crystal, symmetry, functional, remark, highest Γ-point phonon frequency [cm⁻¹], observed
rock-salt ScN, No. 225, DFT-PBEsol, without LO-TO splitting, 305, "ScN (Fm-3m): highest zone-centre phonon 340.7 cm⁻¹ (film, spectroscopic ellipsometry)"